Simulation summary

compound & space group & system & functional & remark & result & experiment \\
\hline
BN & Fmm2 & -1.2% uniaxial strain along [100] & r²SCAN+rVV10 & - & volume per atom 8.8 Å³ per atom & unstrained BN (F-43m): volume = 5.91 Å³/atom (diffraction) \\
NiCuAl2 & P2/m & +0.5% biaxial strain in the (001) plane & PET-OMat-S (machine-learned potential) & - & volume per atom 13.1 Å³ per atom & - \\
MnSe$_2$Te$_4$Zn$_5$ & Cm, no. 8 & - & DFT-PBE & - & crystal density 5.235 g/cm³; mean nearest-neighbour (NN) spacing 2.562 Å; lattice parameter a 7.396 Å; lattice constant b 12.80 Å; lattice parameter c 7.038 Å; interaxial angle β in the conventional cell 90.15 deg & - \\
CdMgO$_3$Zn & Cm, no. 8 & +1.5% equibiaxial strain in (001) & SevenNet-l3i5 (machine-learned potential) & - & strain energy per atom 2.563 meV atom⁻¹; half-trace of the in-plane stress tensor (compression negative) 1.967 GPa & - \\
D03 triiron aluminide & - & - & DFT-PBEsol & - & lowest zone-centre optic mode frequency (negative when imaginary) 217.6 1/cm & - \\
C$_2$GeSn$_3$ & Cm, no. 8 & - & rSCAN & - & computed VBM–CBM gap 0.00 eV & - \\
O$_6$Pb$_2$ScV & Amm2, no. 38 & - & HSEsol & - & computed VBM–CBM gap 2.99 eV & - \\
2H-silicon & - & (0001)-plane biaxial strain: -2.25%, cell clamped out of plane & SCC-DFTB (tight binding) & without LO-TO splitting & highest Γ-point phonon frequency 521 1/cm & unstrained Si (4-layer polytype, P63/mmc): highest zone-centre phonon = 516 cm⁻¹ (powder, Raman at room temperature) \\
rhombohedral bismuth ferrite & R3c, no. 161 & +1% [0001] uniaxial strain & DFT (LDA) & not the ground state & DOS within ~0.2 eV of E$_F$ 0.772 states/eV per atom; spin polarization near the Fermi level -54.03 %; largest on-site spin moment 3.368 μ_B & BiFeO3 (R3c): ordered moment = 3.9 μB (for Fe, give or take 0.2, including the spin that spreads onto neighbouring oxygen, at 5 K, by inelastic neutron scattering, on a single crystal) \\
GeN$_4$Si$_2$ & Pm, no. 6 & +2.4% equibiaxial strain in (001) & PET-OMat-S (machine-learned potential) & - & volume per atom 11.6 Å³ per atom & - \\
Cs$_2$FH & R$\bar{3}$m, no. 166 & uniaxially strained by +2.4% along [0001], zero transverse strain & DFT-PBE & without LO-TO splitting & highest Γ-point phonon frequency 576 1/cm & - \\
PbTiO$_3$ (lead titanate) & R3m, no. 160 & keeping the BaTiO$_3$ lattice & GW (G0W0 from PBE) & - & computed VBM–CBM gap 4.09 eV & - \\